Formula & Symmetry & Case & Functional & Remark & Result & expt. \\
\hline
MgFePd$_{6}$ & Fmm2, #42 & - & DFT (r2SCAN) & - & lattice constant a 5.548 Å; lattice constant b 5.551 Å; lattice constant c 15.42 Å; density 10.05 g/cm³; mean distance to the nearest neighbour 2.719 Å & - \\
HfSn$_{2}$SSe$_{5}$ & P3m1, #156 & - & HSE06+D3 & - & lattice constant a 3.766 Å; lattice constant c 18.95 Å; density 6.014 g/cm³; mean distance to the nearest neighbour 2.656 Å; shortest distance from Se to its first shell of neighbours 2.679 Å; longest distance from Se to its first shell of neighbours 2.687 Å & - \\
La2PdSb2 & P63/mmc & at 1.5 GPa & DFT (r2SCAN) & - & lattice constant a 4.610 Å; lattice constant c 15.68 Å; density 7.227 g/cm³; mean distance to the nearest neighbour 3.019 Å; mean distance from the Sb site to its first shell of neighbours 3.059 Å & - \\
perovskite-type Mn$_{4}$C & - & - & DFT (PBEsol) & doubtful & lattice constant a 3.721 Å; density 7.472 g/cm³; mean distance to the nearest neighbour 2.014 Å; shortest distance from C to its first shell of neighbours 1.860 Å; longest distance from C to its first shell of neighbours 1.860 Å & a = 3.873 Å (X-ray powder diffraction) \\
VRh & P4/mmm & at 12 GPa & DFT (r2SCAN) & - & lattice constant a 2.678 Å; lattice constant c 3.577 Å; density 9.956 g/cm³; mean distance to the nearest neighbour 2.605 Å; shortest distance from V to its first shell of neighbours 2.605 Å; longest distance from V to its first shell of neighbours 2.678 Å & VRh (P4/mmm) at ambient pressure: a = 2.749, c = 3.595 Å (diffraction) \\
Zr$_{3}$NbAl$_{2}$C$_{2}$ & P3m1, #156 & - & DFT (r2SCAN) & - & lattice constant a 3.260 Å; lattice constant c 14.40 Å; density 5.569 g/cm³; mean distance to the nearest neighbour 2.438 Å & - \\
Bi$_{2}$GeO$_{5}$ & Cmc2$_{1}$, #36 & -1.5% biaxial strain in the (001) plane & DFT (r2SCAN) & - & lattice constant a 15.50 Å; lattice constant b 5.439 Å; lattice constant c 5.444 Å; density 8.260 g/cm³; mean distance to the nearest neighbour 1.961 Å; shortest distance from Ge to its first shell of neighbours 1.727 Å & Bi2GeO5 (Cmc21): a = 15.667, b = 5.493, c = 5.376 Å (diffraction, on the paper's own axes) \\
Al$_{6}$Si$_{5}$ & R-3c, #167 & at 10 GPa & hybrid DFT (HSE06) & - & lattice constant a 10.87 Å; lattice constant c 11.17 Å; density 2.637 g/cm³; mean distance to the nearest neighbour 2.378 Å; shortest distance from Si to its first shell of neighbours 2.317 Å; longest distance from Si to its first shell of neighbours 2.515 Å & - \\
RhSn4 & P3121 & at 1 GPa & DFT (r2SCAN) & - & lattice constant a 6.805 Å; lattice constant c 8.624 Å; density 8.322 g/cm³; mean distance to the nearest neighbour 2.754 Å; shortest distance from Rh to its first shell of neighbours 2.721 Å; longest distance from Rh to its first shell of neighbours 2.846 Å & RhSn4 (P3121) at ambient pressure: a = 6.784, c = 8.616 Å (single crystal, 300 K, X-ray diffraction) \\
La$_{2}$YBiTe$_{2}$ & Imm2, #44 & - & DFT (r2SCAN) & - & lattice constant a 4.542 Å; lattice constant b 6.467 Å; lattice constant c 13.68 Å; density 6.870 g/cm³; mean distance to the nearest neighbour 3.184 Å; shortest distance from Te to its first shell of neighbours 3.140 Å & - \\
C$_{13}$H$_{11}$Br$_{2}$N$_{2}$Sb & Cm, #8 & -1% biaxial strain in the (001) plane & DFT (r2SCAN) & - & lattice constant a 7.933 Å; lattice constant b 16.42 Å; lattice constant c 5.825 Å; density 2.106 g/cm³; mean distance to the nearest neighbour 1.292 Å; shortest distance from N to its first shell of neighbours 1.327 Å & C13H11Br2N2Sb (Cm): a = 7.781, b = 16.546, c = 5.573 Å (single crystal, 120 K, single-crystal X-ray diffraction, on the paper's own axes) \\
V$_{3}$PtB$_{4}$ & Pmmm, #47 & -1.5% biaxial strain in the (001) plane & DFT (r2SCAN) & - & lattice constant a 2.931 Å; lattice constant b 3.062 Å; lattice constant c 8.267 Å; density 8.755 g/cm³; mean distance to the nearest neighbour 1.990 Å; shortest distance from Pt to its first shell of neighbours 2.332 Å & - \\
As2S3 & P-1 & +1% uniaxial strain along [010] & HSE06+D3 & - & lattice constant a 5.774 Å; lattice constant b 8.941 Å; lattice constant c 10.62 Å; density 3.161 g/cm³; mean distance to the nearest neighbour 2.251 Å; shortest distance from S to its first shell of neighbours 2.244 Å & As2S3 (P-1): a = 5.758, b = 8.717, c = 10.268 Å (single crystal, single-crystal X-ray diffraction, on the paper's own axes); unstrained As2S3 (phase not stated): density = 3.43 g/cm³ (printed as specific gravity) \\
La$_{2}$IrRu$_{2}$Ni & C2/m, #12 & - & DFT (r2SCAN) & - & lattice constant a 9.430 Å; lattice constant b 5.105 Å; lattice constant c 5.389 Å; density 11.07 g/cm³; mean distance to the nearest neighbour 2.758 Å; β of the conventional cell 122.3 ° & - \\
BaCa$_{4}$Te$_{3}$Se$_{2}$ & Cm, #8 & +1.2% biaxial strain in the (010) plane & hybrid DFT (HSE06) & - & lattice constant a 15.10 Å; lattice constant b 4.435 Å; lattice constant c 11.15 Å; density 4.280 g/cm³; mean distance to the nearest neighbour 3.098 Å; shortest distance from Se to its first shell of neighbours 2.994 Å & - \\
In$_{3}$GaAsSb$_{3}$ & R3m, #160 & - & DFT (PBEsol) & - & lattice constant a 4.465 Å; lattice constant c 43.81 Å; density 5.628 g/cm³; mean distance to the nearest neighbour 2.690 Å; shortest distance from As to its first shell of neighbours 2.636 Å; longest distance from As to its first shell of neighbours 2.697 Å & - \\
MgLi$_{2}$SiS$_{4}$ & I-42m, #121 & - & DFT (PBEsol) & - & lattice constant a 5.373 Å; lattice constant c 10.92 Å; density 2.048 g/cm³; mean distance to the nearest neighbour 2.242 Å & - \\
Sc$_{2}$C & P-3m1, #164 & at 16 GPa & DFT (r2SCAN) & - & lattice constant a 3.183 Å; lattice constant c 5.329 Å; density 3.620 g/cm³; mean distance to the nearest neighbour 2.212 Å; shortest distance from C to its first shell of neighbours 2.212 Å; longest distance from C to its first shell of neighbours 2.212 Å & - \\
Ag$_{10}$AlCd & C2/m, #12 & - & DFT (r2SCAN) & - & lattice constant a 9.662 Å; lattice constant b 8.764 Å; lattice constant c 4.997 Å; density 9.727 g/cm³; mean distance to the nearest neighbour 2.859 Å; β of the conventional cell 100.6 ° & - \\
B$_{3}$N$_{2}$As & R32, #155 & - & r2SCAN+rVV10 & - & lattice constant a 4.415 Å; lattice constant c 28.29 Å; density 2.824 g/cm³; mean distance to the nearest neighbour 1.547 Å; shortest distance from N to its first shell of neighbours 1.428 Å; longest distance from N to its first shell of neighbours 1.472 Å & - \\
Ti$_{2}$Co$_{4}$CuRh & P4/mmm, #123 & - & DFT (PBEsol) & - & lattice constant a 3.640 Å; lattice constant c 14.08 Å; density 8.866 g/cm³; mean distance to the nearest neighbour 2.511 Å; shortest distance from Cu to its first shell of neighbours 2.487 Å; longest distance from Cu to its first shell of neighbours 2.574 Å & - \\
Pd$_{7}$Al$_{3}$ & C2/m, #12 & -0.8% biaxial strain in the (010) plane & DFT (r2SCAN) & - & lattice constant a 13.49 Å; lattice constant b 4.092 Å; lattice constant c 5.371 Å; density 9.571 g/cm³; mean distance to the nearest neighbour 2.533 Å; shortest distance from Al to its first shell of neighbours 2.518 Å & - \\
B$_{7}$NP$_{6}$ & I-4m2, #119 & - & DFT (r2SCAN) & - & lattice constant a 3.130 Å; lattice constant c 30.83 Å; density 3.029 g/cm³; mean distance to the nearest neighbour 1.904 Å & - \\
TaNb$_{3}$W$_{2}$Mo$_{6}$ & Immm, #71 & at 6 GPa & DFT (r2SCAN) & - & lattice constant a 4.512 Å; lattice constant b 8.931 Å; lattice constant c 9.538 Å; density 12.12 g/cm³; mean distance to the nearest neighbour 2.728 Å; shortest distance from Nb to its first shell of neighbours 2.726 Å & - \\
C$_{18}$H$_{4}$F$_{4}$N$_{4}$S$_{4}$ & P-1, #2 & at 2 GPa & HSE06+D3 & - & lattice constant a 5.601 Å; lattice constant b 7.813 Å; lattice constant c 9.136 Å; density 2.100 g/cm³; mean distance to the nearest neighbour 1.316 Å; mean distance from the F site to its first shell of neighbours 1.338 Å & C18H4F4N4S4 (P-1): a = 3.855, b = 6.64, c = 16.61 Å (single crystal, single-crystal X-ray diffraction, on the paper's own axes) \\
W$_{6}$Cu$_{7}$ & R-3m, #166 & +3% uniaxial strain along [1-100] & DFT (r2SCAN) & - & lattice constant a 4.888 Å; lattice constant c 25.76 Å; density 14.81 g/cm³; mean distance to the nearest neighbour 2.474 Å; shortest distance from W to its first shell of neighbours 2.427 Å; longest distance from W to its first shell of neighbours 3.111 Å & - \\
Ni7Pd9 & I4/mmm & - & DFT (r2SCAN) & doubtful: the run may have ended in a false, metastable or unconverged electronic or spin state & lattice constant a 7.703 Å; lattice constant c 7.130 Å & - \\
Nb$_{3}$W$_{6}$Ta$_{2}$Mo & Immm, #71 & - & DFT (r2SCAN) & - & lattice constant a 4.544 Å; lattice constant b 9.092 Å; lattice constant c 9.630 Å; density 15.36 g/cm³; mean distance to the nearest neighbour 2.769 Å; shortest distance from Nb to its first shell of neighbours 2.761 Å & - \\
Nb$_{2}$VN$_{3}$ & Cm, #8 & -1.2% uniaxial strain along [100] & DFT (r2SCAN) & - & lattice constant a 11.86 Å; lattice constant b 2.922 Å; lattice constant c 7.429 Å; density 7.769 g/cm³; mean distance to the nearest neighbour 2.121 Å; shortest distance from N to its first shell of neighbours 2.078 Å & - \\
CO$_{2}$ & P4$_{2}$/mnm, #136 & at 1.5 GPa & HSE06+D3 & - & lattice constant a 4.133 Å; lattice constant c 4.648 Å; density 1.841 g/cm³; mean distance to the nearest neighbour 1.161 Å; shortest distance from O to its first shell of neighbours 1.161 Å; longest distance from O to its first shell of neighbours 1.161 Å & CO2 (cubic, Pa-3) at ambient pressure: density = 1.56 g/cm³ (194 K) \\
Ge3Si4C3 & R3m & at 6 GPa & DFT (r2SCAN) & - & lattice constant a 3.364 Å; lattice constant c 43.70 Å; density 4.261 g/cm³; mean distance to the nearest neighbour 1.968 Å; shortest distance from Ge to its first shell of neighbours 2.047 Å; longest distance from Ge to its first shell of neighbours 2.375 Å & - \\
FePd$_{2}$Ni & P2/m, #10 & at 12 GPa & DFT (PBEsol) & - & lattice constant a 4.429 Å; lattice constant b 2.629 Å; lattice constant c 4.538 Å; density 10.96 g/cm³; mean distance to the nearest neighbour 2.566 Å; shortest distance from Pd to its first shell of neighbours 2.566 Å & - \\